Computed values

crystal	system	functional	volume [Å³ per atom]	lab value
double perovskite strontium copper tellurate	(001)-plane biaxial strain: +1.6%	PBEsol	13	unstrained Sr2CuTeO6 (I4/m): volume = 12.49 Å³/atom (diffraction)